DFT results

- orthorhombic Zr<sub>2</sub>FeCo<sub>2</sub> in Immm, no. 71: r2SCAN DOS within ~0.2 eV of E<sub>F</sub> 0.851 states/eV per atom, spin polarization near E<sub>F</sub> -14.33 %, largest local spin magnetic moment μ<sub>spin</sub> 2.587 Bohr magnetons
- HgI in I4/mmm, -1% biaxial strain in the (001) plane: HSE06+D3 volume per atom 36.6 Å^3/atom; vs measured: unstrained HgI (I4/mmm): volume 34.92 Å³/atom (150 K, diffraction)
- tetragonal Rb<sub>3</sub>FeO<sub>4</sub> in I4/mmm, no. 139: MACE-MPA-0 (machine-learned potential) lowest optical phonon frequency at Γ (imaginary shown as negative) -45.33 cm-1
- monoclinic HfZr<sub>5</sub>C<sub>6</sub> in C2/m, no. 12: r2SCAN a-axis lattice constant 17.27 Å, b 3.324 Å, c 5.755 Å, ρ<sub>calc</sub> 7.536 g/cm^3, mean NN distance 2.343 Å, angle between the a and c axes of the conventional cell 109.5 deg
- trigonal Cs<sub>2</sub>NiTeO<sub>6</sub> in P-3m1, no. 164: HSE06 ΔE<sub>f</sub> -1.22 eV/atom
- rhombohedral W<sub>3</sub>Si<sub>4</sub>C<sub>7</sub> in R3m, no. 160, 7.5 GPa: r2SCAN volume per atom 11.1 Å^3/atom
- rhombohedral LaInSe<sub>2</sub> in R3m, no. 160: r2SCAN volume per atom 32.3 Å^3/atom
- tetragonal MoCuAl<sub>2</sub> in P4/mmm, no. 123, -1.2% equibiaxial strain in (100): PBEsol volume per atom 13.7 Å^3/atom